crystal	space group	system	theory	remark	result	experimental value
PdSe (palladium selenide)	#194	-	MACE-MPA-0 (machine-learned potential)	-	cell volume per atom 19 Å^3/atom	PdSe (P42/mbc): volume 19.50 Å³/atom (153 K, diffraction)
zincblende TaC	-	-	r2SCAN meta-GGA	-	heat of formation -0.3 eV/atom	TaC (Fm-3m): formation enthalpy -142.7 kJ/mol (298.15 K)
delafossite AlCuO₂	#166	-	HSE06 hybrid DFT	-	computed maximum gap around the Fermi energy 3.585 eV; computed HOMO-LUMO gap 3.585 eV	-
Al₂PAs	#160	(112̄0) face, film thickness 17.8 Å	DFT (PBEsol)	-	electron affinity 4.6 eV	-
B1 CsBr	-	(001) face, film thickness 7.2 Å	HSE06 hybrid DFT	-	electron affinity 1.1 eV	-
Ni3PSn2Cl	R3m	neutral Cl vacancy, 28-atom cell, from the pure elements	DFT (PBEsol)	doubtful: it includes the strain energy of another functional's geometry	E_f 2.1 eV	-
Zn₂CdS₃ (zinc cadmium sulfide)	#36	(100) face, film thickness 17.8 Å	HSE06@PBE	-	VBM depth below vacuum 7.0 eV	-
Be6TeSe5	Cm	-	DFT (PBEsol)	doubtful: it includes the strain energy of another functional's geometry	energy of mixing ΔE_mix (reference states: BeSe and BeTe, both in space group F4̄3m) 15.11 meV/atom	-
Ga₅BAs₆	#25	antimony dopant on an arsenic site (site 4 of 4), sublattice concentration 1/12	DFT (PBEsol)	-	unit-cell edge length a 3.930 Å; b 11.88 Å; c 5.569 Å; average nearest-neighbor distance at the 4-coordinate dopant site 2.579 Å; relative variation of the volume per atom 1.950 %	-
HCdOCl	#186	(112̄0) face, film thickness 9.1 Å	DFT-LDA	doubtful: it includes the strain energy of another functional's geometry	specific surface energy 0.6 J/m²	-
Mo2S3Se	P3m1	Cl substituting for Se, 1 in 4	rev-vdW-DF2	-	unit-cell edge length a 3.186 Å; c 12.45 Å; average nearest-neighbor distance at the 3-coordinate dopant site 2.499 Å; relative variation of the volume per atom -1.162 %	-
CdHgZnS₃ (cadmium mercury zinc sulfide)	#44	(010) face, film thickness 7.9 Å	PBE0@PBE	-	computed bandgap energy 3.0 eV	-
SnMg₄Si₃N₈	#156	-	DFT (PBE)	-	electron effective mass m* 0.23 m₀	-
CaRh₂O₄ (calcium rhodium oxide)	#227	-	SevenNet-0 (machine-learned potential)	-	heat of formation -1.4 eV/atom	-
LaAlO₃ (lanthanum aluminum oxide)	#140	(100) face, film thickness 10.8 Å	DFT-LDA	-	VBM depth below vacuum 6.6 eV	-
YScInN₃ (yttrium scandium indium nitride)	-	(110) slab, approximately 10 Å thick	HSE06 hybrid DFT	-	computed bandgap energy 1.6 eV	-
BaFe₂P₂ (barium iron phosphide)	#139	(101) face, film thickness 10.8 Å	DFT (PBEsol)	doubtful	density of states within about 0.2 eV of the Fermi energy 0.843 states/eV per atom	-
CoAuSi₂ (cobalt gold silicide)	#31	(100) face, film thickness 5.3 Å	DFT (PBE)	-	mean distance to the closest neighbouring atom 2.279 Å; z_max − z_min of the slab's atomic positions 3.744 Å; separation of the closest pair of atoms 2.212 Å	-
full-Heusler Co₂MnSi	-	(110) face, film thickness 5.8 Å	DFT (PBE)	doubtful: it includes the strain energy of another functional's geometry	specific surface energy 2.1 J/m²	-
PbSnO₂ (lead tin oxide)	#99	2D sheet, 3 ML	rev-vdW-DF2	-	cleaving energy 0.7 J/m²	-
Sn₂SSe₃	#6	2D sheet, 2 ML	GLLB-SC	-	computed bandgap energy 1.4 eV	-
Mg3In2SiO8	P1	neutral In vacancy (site 1 of 2), 28-atom cell, from the pure elements	r2SCAN meta-GGA	-	E_f 9.5 eV	-
zincblende CdSe	-	(110) face, film thickness 11.0 Å	HSE06@PBE	-	computed E_g (direct) 1.913 eV	bulk CdSe (zincblende, F-43m): band gap 1.7 eV (300 K)
Al₆As₄BiSb	#21	-	LAK	-	orientationally averaged effective hole mass (harmonic average) 0.234 m₀	-
Sn₄S₇Se	#1	-	PBE+D3(BJ)	-	unit-cell edge length a 3.691 Å; b 6.390 Å; c 12.23 Å	-
Ni2MnIn	Fm-3m	(110) surface, 4.3 Å film	PW91	-	net magnetic moment μ 1.1 μ_B/atom	-
LiAlS₂ (lithium aluminum sulfide)	#160	tin dopant on an aluminum site, sublattice concentration 1/7	DFT (PBEsol)	-	unit-cell edge length a 3.806 Å; c 19.22 Å; average nearest-neighbor distance at the 4-coordinate dopant site 2.638 Å; relative variation of the volume per atom 3.240 %	-
Al₅P₂As₃	#44	neutral aluminum-on-arsenic antisite (site 2 of 2), 30-site supercell	DFT (PBEsol)	doubtful: the moment doesn't fit the electron count, so bands are partly filled on this k-mesh	total spin moment per cell 1.664 μB; maximum local spin moment 0.131 μB	-
HfTiMo₂C₄ (hafnium titanium molybdenum carbide)	#12	(010) face, film thickness 6.2 Å	r2SCAN meta-GGA	-	electron work function 3.9 eV	-
Hf₂ZrTiN₄ (hafnium zirconium titanium nitride)	#12	-	DFT (PBEsol)	-	cell volume per atom 11 Å^3/atom	-
SrCdF₄ (strontium cadmium fluoride)	#166	-	DFT (PBEsol)	-	unit-cell edge length a 3.952 Å; c 19.22 Å	-
SnSi₅ (tin silicide)	#156	(112̄0) face, 8.0 Å layer with hydrogen surface passivation	r2SCAN meta-GGA	-	VBM depth below vacuum 4.8 eV	-